First-principles data

Q: What does SevenNet-l3i5 (machine-learned potential) give for ordered Ta1.5Nb0.5O5 (No. 38) ((001)-plane biaxial strain: +0.8%)?
A: The strain-induced change in total energy is 1.189 meV per atom and the half-trace of the in-plane stress tensor (compression negative) is 1.328 GPa.

Q: What does SCAN give for ordered Na0.5Li0.5BO2 (No. 82) (ε = -3.6% along [110], all other strain components zero)?
A: The me* is 0.67 m_e.

Task: estimate the PET-MAD-S 1.6 (machine-learned potential) result for MoTiGeSi3 (No. 5) ((001)-plane biaxial strain: -0.75%).
Answer: cell volume per atom 13.8 Å³ per atom

Task: estimate the GGA-PBEsol result for Al5InSb6 (No. 25).
Answer: cell volume per atom 30.0 Å³ per atom

Task: estimate the LDA result for ZnK4P2 (No. 20) ((001)-plane biaxial strain: +1.5%).
Answer: me* 0.24 m_e

Q: What does HSE06@PBE give for gamma-Ge3N4 (No. 227) ((111)-plane biaxial strain: -1%)?
A: The computed band gap is 3.41 eV.

Q: What does GGA-PBEsol give for nitratine (NaNO3) (No. 167)?
A: The elastic constant C33 is 31.74 GPa and the elastic constant C44 is 14.73 GPa.
As measured, NaNO3 (R-3c) has a C33 of 32.84 GPa (ultrasonic) and a C44 of 11.97 GPa (ultrasonic).

Task: estimate the GGA-PBE result for Co6ZrGe6 (No. 191) ((0001) biaxial strain, ε∥ = +3%, ε⊥ = 0).
Answer: density of electronic states g(E) within roughly 0.4 eV on either side of the Fermi level 0.828 states/eV per atom, strain-induced change in total energy 24.66 meV per atom and half-trace of the in-plane stress tensor (compression negative) 9.439 GPa

Q: What does GGA-PBEsol give for B2 AuY?
A: The crystallographic density Dx is 10.60 g/cc, the mean NN distance is 3.076 angstrom, the length of lattice vector a is 3.551 angstrom and the average of the 8 shortest interatomic distances from the Au site is 3.076 angstrom.
As measured, it has a = 3.559 Å (diffraction).

Task: estimate the r²SCAN+rVV10 result for MnZnO2 (P1).
Answer: computed band gap 0.46 eV

Q: What does rev-vdW-DF2 give for OsRu3B8 (Amm2)?
A: The computed band gap is 0.00 eV.

Q: What does AM05 give for Co2Cu2InTl (P-6m2)?
A: The DOS at EF is 0.800 states/eV per atom, the degree of spin polarisation around EF is -46.97 % and the maximum atom-resolved spin moment is 1.305 μB.

Task: estimate the GGA-PBEsol result for Ni3Pt2Co (No. 8) ((100)-plane biaxial strain: +1.6%).
Answer: net magnetic moment μ 0.74 μ_B/atom

Q: What does PW91 give for ZrC2O6 (No. 21) (remark: doubtful: it includes the strain energy of another functional's geometry)?
A: The formation energy per atom is -1.64 eV/atom.

Task: estimate the HSE06@PBE result for ordered Hf0.25Zr0.75O2 (No. 25).
Answer: computed lowest direct bandgap 6.282 eV

Task: estimate the GGA-PBE result for a two-dimensional structure of CoCl2 (both in-plane lattice constants changed by +2.4%).
Answer: ionisation energy 6.43 eV

Task: estimate the LDA result for ordered Ge0.125Si0.875 (No. 25) (remark: without LO-TO splitting).
Answer: top zone-centre optical mode 512 cm^-1

Task: estimate the GGA-PBE result for ordered Mg0.25Cd0.5Zn0.25O (No. 156) ((10-10)-plane biaxial strain: +2.4%).
Answer: cell volume per atom 15.0 Å³ per atom

Q: What does GFN1-xTB (tight binding) give for CV2 (No. 164) ((0001)-plane biaxial strain: +1.5%)?
A: The strain-induced change in total energy is 4.819 meV per atom and the half-trace of the in-plane stress tensor (compression negative) is 3.901 GPa.

Q: What does GGA-PBEsol give for TiSiO4 (No. 5)?
A: The compression modulus is 13 GPa.

Q: What does PBE+U give for Ni3MgCs4F12 (No. 166)?
A: The maximum atom-resolved spin moment is 1.840 μB.

Task: estimate the PET-OMAD-S (machine-learned potential) result for Ti4Hf3N7 (No. 12).
Answer: formation energy per atom -1.93 eV/atom

Task: estimate the HSE06@PBE result for HfSi4C5 (No. 156).
Answer: computed lowest direct bandgap 1.889 eV

Task: estimate the HSE06@PBE result for ordered GaSe0.5S0.5 (No. 187).
Answer: computed lowest direct bandgap 1.766 eV

Task: estimate the GGA-PBEsol result for a two-dimensional structure of SbVSe4.
Answer: net magnetic moment μ 0.04 μ_B/atom

Q: What does GLLB-SC give for ordered Cd0.25Mg0.5Zn0.25S0.75Se0.25 (No. 8)?
A: The directionally averaged hole effective mass (harmonic mean) is 0.618 m_e.

Task: estimate the GGA-PBE result for Sn2InAg (No. 12).
Answer: cell volume per atom 25.5 Å³ per atom

Q: What does r²SCAN+D3(BJ) give for In2B2P3As (Pm) (remark: doubtful: it includes the strain energy of another functional's geometry)?
A: The formation energy per atom is 0.14 eV/atom.

Task: estimate the TPSS result for Nb2C (No. 62) (uniaxially strained by -1.6% along [010]).
Answer: density of electronic states g(E) within roughly 0.4 eV on either side of the Fermi level 0.395 states/eV per atom

Q: What does PET-MAD-S 1.6 (machine-learned potential) give for ZrSiGe2 (R3m)?
A: The wavenumber of the lowest-lying optical phonon at the Brillouin zone centre (negative if imaginary) is -35.14 cm^-1.

Task: estimate the PBE+D3(BJ) result for 3R-TaSe2 (R3m).
Answer: cell volume per atom 21.2 Å³ per atom
In the lab, TaSe2 (P63/mmc) shows a volume of 21.58 Å³/atom (diffraction).

Q: What does GGA-PBE give for SnSiO4 (Cmmm) (+1.6% biaxial strain in the (001) plane)?
A: The strain-induced change in total energy is 5.579 meV per atom and the half-trace of the in-plane stress tensor (compression negative) is 5.661 GPa.